With PBEsol+D3, we obtain for PSF3 (Pmn21) an average volume per atom of 16.3 Å³ per atom.
When ZnSiO3 (C2/c) is measured, the volume is 11.05 Å³/atom (diffraction). With SevenNet-l3i5 (machine-learned potential), we obtain for ilmenite-type ZnSiO3 an average volume per atom of 9.3 Å³ per atom.
With SOGGA, we obtain for SnSiC (P-3m1) (uniaxially strained by +3% along [1-100]) an average volume per atom of 17.8 Å³ per atom.
With MACE-MPA-0+D3(BJ) (machine-learned potential), we obtain for KPtO6I (P312) an average volume per atom of 15.6 Å³ per atom.
Calculations on Zr5Mo (C2/m) (biaxially strained by +1.2% in the (001) plane) with HSE06 yield an average volume per atom of 22.2 Å³ per atom.
Calculations on Hf2GaO (P63/mmc) with AM05 yield an average volume per atom of 14.8 Å³ per atom.
Calculations on WMoTe3Se (Cm) with r2SCAN+rVV10 yield an average volume per atom of 24.4 Å³ per atom.
Calculations on ZnZr2N (R3m) with r²SCAN yield an average volume per atom of 16.3 Å³ per atom.
In experiments on CdSe (P63mc), the volume is 28.05 Å³/atom (diffraction). Calculations on CdSe (P42/mnm) with vdW-DF3-opt2 yield an average volume per atom of 30.0 Å³ per atom.
With MACE-MPA-0 (machine-learned potential), we obtain for InAgSn8 (C222) an average volume per atom of 27.6 Å³ per atom.
With r2SCAN+SOC, we obtain for Ir3Zn (Cmmm) an average volume per atom of 14.1 Å³ per atom.
Calculations on RbLaSnBr6 (P312) (+2% biaxial strain in the (11-20) plane) with PBEsol yield an average volume per atom of 41.4 Å³ per atom.
With PBEsol, we obtain for MoTi5C4Si2 (P3m1) an average volume per atom of 11.7 Å³ per atom.
With r²SCAN, we obtain for CaSnS3 (Pnma) an average volume per atom of 22.4 Å³ per atom.
In the lab, BaSi2 (P6/mmm) shows a volume of 26.87 Å³/atom (diffraction). Calculations on BaSi2 (P6/mmm) with MS0 yield an average volume per atom of 24.7 Å³ per atom.
Measurements on VTe2 (C2/m) find a volume of 24.47 Å³/atom (diffraction). With LDA, we obtain for VTe2 (P-3m1) (remark: doubtful) an average volume per atom of 22.7 Å³ per atom.
With r²SCAN, we obtain for half-Heusler HfRhAs an average volume per atom of 18.3 Å³ per atom.
With r2SCAN+rVV10, we obtain for ScInS3 (P21/m) an average volume per atom of 24.5 Å³ per atom.
Calculations on Nb5Ag (Cmmm) with r²SCAN yield an average volume per atom of 17.8 Å³ per atom.
Calculations on In3Ga2Al2As7 (I-4m2) with PET-OMAD-S (machine-learned potential) yield an average volume per atom of 25.1 Å³ per atom.
Calculations on Ga8N5P3 (P3m1) with PBEsol yield an average volume per atom of 14.3 Å³ per atom.
With rSCAN, we obtain for IrB (P63/mmc) an average volume per atom of 10.5 Å³ per atom.
When HgSe (F-43m) is measured, the volume is 27.98 Å³/atom (diffraction). Calculations on zinc-blende HgSe with WC yield an average volume per atom of 29.2 Å³ per atom.
With HSE06, we obtain for KLa2NbO6 (C2/m) (biaxially strained by +2% in the (001) plane) an average volume per atom of 16.1 Å³ per atom.
With optB86b-vdW+U, we obtain for Zn2GaPN4 (I-4) an average volume per atom of 10.5 Å³ per atom.
Calculations on RbLi2YCl6 (R-3) with MACE-MPA-0+D3(BJ) (machine-learned potential) yield an average volume per atom of 28.5 Å³ per atom.
Calculations on Ti2Ga3N5 (Imm2) with PET-MAD-S 1.6 (machine-learned potential) yield an average volume per atom of 11.7 Å³ per atom.
Calculations on SnGe2Pb5 (R3m) with SevenNet-l3i5 (machine-learned potential) (remark: doubtful: it relaxed to a cell whose proportions differ from the given one's by over 8%) yield an average volume per atom of 37.4 Å³ per atom.
Calculations on LuInV2O8 (I-4m2) with AM05 yield an average volume per atom of 12.5 Å³ per atom.
With TM, we obtain for ordered Al0.75In0.25Se (Pm-3m) (uniaxially strained by +0.8% along [110]) an average volume per atom of 20.9 Å³ per atom.
Calculations on SrPd7 (Fm-3m) with r2SCAN+D3(BJ)-ATM+SOC yield an average volume per atom of 16.3 Å³ per atom.
Calculations on TiIrRhIn (I-4m2) with HSE06 yield an average volume per atom of 15.4 Å³ per atom.